## ordered MgS₀.₈Te₀.₂ (R3̄m, No. 166)
LDA results
volume per atom: 18.9 Å³/atom

## In2GaYN4 (Pm), -2% uniaxial strain along [001]
PBEsol results
volume per atom: 14.8 Å³/atom

## ordered HfSe₁.₇₅Te₀.₂₅ (Pm, No. 6), (001)-plane biaxial strain: +3%
PET-OMAD-S+D3(BJ) (machine-learned potential) results
volume per atom: 24.1 Å³/atom

## LiScS₂ (P3m1, No. 156)
PBE results
volume per atom: 22.7 Å³/atom

## YScGa₂O₆ (P3̄m1, No. 164), (101̄0)-plane biaxial strain: +3%
CHGNet 0.3.0 (machine-learned potential) results
volume per atom: 12.4 Å³/atom

## tantalum nitride (P6₃/mmc, No. 194)
PET-OMAD-S (machine-learned potential) results
volume per atom: 10.6 Å³/atom
experiment: TaN (P6/mmm): volume 11.31 Å³/atom (diffraction)

## B₂NSb (R3m, No. 160)
PET-MAD-S 1.6 (machine-learned potential) results
volume per atom: 12.4 Å³/atom

## Cr₂TeO₆ (P4₂/mnm, No. 136), (001)-plane biaxial strain: -0.75%
PBE results
remark: not the ground state
volume per atom: 10.6 Å³/atom
experiment: unstrained Cr2TeO6 (P42/mnm): volume 10.35 Å³/atom (diffraction)

## manganese sulfide (P6₃/mmc, No. 194), external pressure of 2 GPa
PET-OMat-S (machine-learned potential) results
remark: doubtful: it relaxed to a cell whose proportions differ from the given one's by over 8%
volume per atom: 14.5 Å³/atom
experiment: MnS (F-43m) at ambient pressure: volume 21.95 Å³/atom (diffraction)

## MoSSe (P6̄m2, No. 187), uniaxial strain ∥ [112̄0]: -0.5%
GFN1-xTB (tight binding) results
volume per atom: 18.9 Å³/atom

## CoAuCu (P3m1, No. 156), external pressure of 5 GPa
PBEsol results
volume per atom: 13.0 Å³/atom

## Ge₂ScInS₅ (P3m1, No. 156)
r²SCAN+rVV10 results
volume per atom: 22.0 Å³/atom

## cubic strontium titanate, (001)-plane biaxial strain: +0.8%
LDA results
volume per atom: 11.6 Å³/atom
experiment: unstrained SrTiO3 (Pm-3m): volume 11.91 Å³/atom (diffraction)

## ZrWO5 (I4mm)
PBE results
volume per atom: 19.9 Å³/atom

## TaMoGeSi₃ (Amm2, No. 38), (001)-plane biaxial strain: -1.5%
PET-OMAD-S (machine-learned potential) results
volume per atom: 13.9 Å³/atom

## ordered Zr₀.₂₅Ti₀.₇₅Co (P4/mmm, No. 123)
PBE results
volume per atom: 14.0 Å³/atom